When Pt3Ni2Al [Cmmm] is calculated with EAM (force field), the wavenumber of the lowest-lying optical phonon at the Brillouin zone centre (negative if imaginary) is 73.12 cm⁻¹.

We ran HSE06 on cubic spinel zinc gallate and found that its computed E_g (direct) is 4.547 eV and its hole conductivity effective mass (directional harmonic mean) is 1.489 m_e.

When InAlNSb [Pmc21] is calculated with MS2 (remark: doubtful: it includes the strain energy of another functional's geometry), the E_form is -0.20 eV atom⁻¹.

When Al2CuGeO5 [P3m1] is calculated with rev-vdW-DF2, the atomic volume is 10.4 Å³ per atom.

When V2Pt3S6Se4 [P3m1] is calculated with rev-vdW-DF2, the E_form is -0.56 eV atom⁻¹.

When tetragonal silicon disulfide [I-42d] is calculated with r2SCAN, the atomic volume is 22.4 Å³ per atom. When SiS2 (I-42d) is measured, the volume is 21.34 Å³/atom (diffraction).

We ran r2SCAN on Ru13Ir3 [P4/mmm] and found that its atomic volume is 14.3 Å³ per atom.

When La2S2HF [Ama2] is calculated with HSE06, the computed band-gap energy is 3.18 eV.

We ran r2SCAN on Nb5Ir7 [Pmm2] (-1.2% uniaxial strain along [010]) and found that its DOS within ~0.4 eV of E_F is 0.776 states/eV per atom, its strain energy is 2.541 meV/atom and its σ (uniaxial, tension positive) is -4.460 GPa.

When C2H8ClN [C2/m] is calculated with HSE06+D3, the electron band mass is 0.98 m_e.

When C16H12N8Te2 [P-1] is calculated with SOGGA (remark: doubtful), the hole conductivity effective mass (directional harmonic mean) is 4.486 m_e.

We ran r²SCAN+D4 on C6H6S6 [P21/c] (+1.6% uniaxial strain along [010]) and found that its electron band mass is 1.59 m_e.

We ran r2SCAN on Mn4ZrFe5 [P4/mmm] (at 6 GPa) and found that its bulk modulus is 31 GPa.

When B1 indium phosphide (-1% biaxial strain in the (001) plane) is calculated with PBEsol, the atomic volume is 20.0 Å³ per atom. Experimentally, unstrained InP (F-43m) has a volume of 25.41 Å³/atom (diffraction).

We ran HSE06 on Cu4BeZnGe2Se6Te2 [Pm] (+1.6% biaxial strain in the (001) plane) and found that its computed E_g (direct) is 0.435 eV.

We ran optB88-vdW on NiAgIr6 [P4/mmm] (on the lattice of PtAgIr6) and found that its DOS within ~0.2 eV of E_F is 1.619 states/eV per atom, its spin polarisation in the vicinity of the Fermi level is -17.31 % and its largest atomic spin magnetic moment is 0.773 μB.